DFT results

formula	space group	system	method	remark	result	experiment
KTlI2	R-3m, no. 166	at 4 GPa	vdW-DF-cx	-	CBM effective mass 0.71 m₀	-
W2Mo2NbCrC6	Cm	-2.4% biaxial strain in the (001) plane	HISS	-	average DOS within approximately ±0.4 eV of the Fermi level 0.212 states/eV per atom; strain energy E_s 32.58 meV atom⁻¹; average in-plane normal stress (+ tensile, − compressive) -22.33 GPa	-
La2STeH2	P-3m1	-	HSE06	-	atomic volume 20.2 A^3/atom	-
AuAg2Sn2	Pmma, no. 51	on the lattice of AuCo2Sn2	r2SCAN	-	calculated bandgap energy 0.00 eV	-
Cd2Si2PAs3	P1, no. 1	-	r2SCAN	-	atomic volume 23.2 A^3/atom	-
LuAg2	P6/mmm, no. 191	-	mBEEF	-	atomic volume 20.9 A^3/atom	-
ZnNbF6	Fm-3m, no. 225	-1% biaxial strain in the (001) plane	vdW-DF-C09	-	strain energy E_s 2.740 meV atom⁻¹; average in-plane normal stress (+ tensile, − compressive) -2.861 GPa	-
BaSrYFeO6	F-43m	-	PBEsol	doubtful: the gap is so narrow that the bands may be inverted	m_h* (harmonic average over directions) 1.305 m₀	-
Rb2CaBr4	I4/mmm	-	G0W0+BSE	-	exciton binding energy (lowest direct state) 0.869 eV; energy of the first bright exciton 5.918 eV; BSE refractive index at 589 nm 1.707	-
SnPtS4	I4_1md, no. 109	on the lattice of TiPtS4	HSE06	-	average DOS within approximately ±0.4 eV of the Fermi level 0.116 states/eV per atom	-
Ta7W	Cmmm, no. 65	-1% uniaxial strain along [100]	r2SCAN	-	lattice parameter a 6.513 Å; unit-cell edge length b 13.23 Å; cell length c 3.297 Å; calculated density 16.96 g/cc; mean distance to the closest neighbouring atom 2.825 Å; shortest center-to-vertex distance in the W coordination polyhedron 2.804 Å	-
Sc5Co4Ga	P4/mmm, no. 123	-	r2SCAN	-	magnetic moment 0.15 Bohr magnetons per atom	-
CaNiF6	R-3, no. 148	-	r2SCAN	-	Hill-averaged shear modulus G_H 18.73 GPa; modulus of elasticity (Hill average) 47.10 GPa; elastic tensor component C11 54.76 GPa; elastic tensor component C12 9.57 GPa; elastic tensor component C13 25.40 GPa	-
InSc2Al4N7	R3m, no. 160	-1% biaxial strain in the (0001) plane	HSE06	-	calculated direct gap E_g,dir 2.646 eV	-
Zn6SSe2Te3	Amm2, no. 38	-	PBEsol	-	CBM effective mass 0.10 m₀	-
BaAgCuBi2	P4/nmm, no. 129	on the lattice of BaAgCuSb2	r2SCAN	-	average DOS within approximately ±0.2 eV of the Fermi level 0.345 states/eV per atom	-
wurtzite indium phosphide	P6_3mc, no. 186	+0.75% shear strain between [0001] and [1-100]	RS-DDH	-	calculated direct gap E_g,dir 1.212 eV	InP (P63mc): band gap 1.42 eV (nanostructure, 300 K, photoluminescence)
YCoAl2	Cmcm, no. 63	-	PET-OMat-S (machine-learned potential)	-	bulk modulus K 87 GPa	-
2H-barium nickelate	-	-1% biaxial strain in the (0001) plane	r2SCAN	-	m_h* (harmonic average over directions) 1.926 m₀; strain energy E_s 2.268 meV atom⁻¹; average in-plane normal stress (+ tensile, − compressive) -2.408 GPa	-
ordered SnS0.5Se1.5	C2/m, no. 12	C2/m order with 46% unlike pairs	rVV10	-	largest normal-mode wavenumber at the simulation cell's Brillouin-zone center 328.5 1/cm; total energy with respect to the Cm configuration with 50% unlike-atom pairs 0.352 meV atom⁻¹	-
Mn5Ni	P-62m, no. 189	-	PET-OMat-S (machine-learned potential)	-	bulk modulus K 163 GPa	-
NaLi5Se6	R32, no. 155	-	r2SCAN	-	formation energy -1.00 eV/atom	-
C4H7N3S2	P2_1/c, no. 14	-	rVV10	doubtful: the cells may differ in a second way, such as a distortion that only some of them made, so their differences needn't come from the stated change	CBM effective mass 0.70 m₀	-
IrB	Cmcm	-1.5% biaxial strain in the (010) plane	PBEsol	-	average DOS within approximately ±0.2 eV of the Fermi level 0.123 states/eV per atom; strain energy E_s 9.848 meV atom⁻¹; average in-plane normal stress (+ tensile, − compressive) -9.320 GPa	-
InGaAl5P7	R3m, no. 160	+2% biaxial strain in the (0001) plane, other dimensions held	HSE06	-	mean distance to the closest neighbouring atom 2.395 Å; shortest center-to-vertex distance in the P coordination polyhedron 2.370 Å; maximum distance from P to its first-shell neighbors 2.570 Å	-
Zr2Ti4GeAs2	Amm2, no. 38	at 3 GPa	BEEF-vdW	-	average DOS within approximately ±0.2 eV of the Fermi level 0.520 states/eV per atom	-
PtNiAl2	P4/mmm	-	PBEsol	-	atomic volume 13.0 A^3/atom	-
HgPt5Pd2	I4/mmm, no. 139	-	MACE-MPA-0 (machine-learned potential)	-	elastic tensor component C44 69.34 GPa; VRH Poisson's ratio 0.380; aggregate compressional wave velocity V_P 3.768 km/s; transverse elastic wave velocity in the polycrystal 1.657 km/s; Debye temperature (elastic) 220.5 K	-
C14H14NiO16	P-1, no. 2	-	r2SCAN	-	highest spin moment of any atom 1.702 μB	-
MnNi3Co	I4mm, no. 107	-	SevenNet-l3i5 (machine-learned potential)	-	formation energy 0.05 eV/atom	-
Rh4Fe	R-3m, no. 166	at 4 GPa	PET-OMat-S (machine-learned potential)	-	atomic volume 13.2 A^3/atom	-
KHSe	Cc, no. 9	-	PBEsol	-	mean bond length between the K site and its 12 nearest neighbours 3.747 Å	-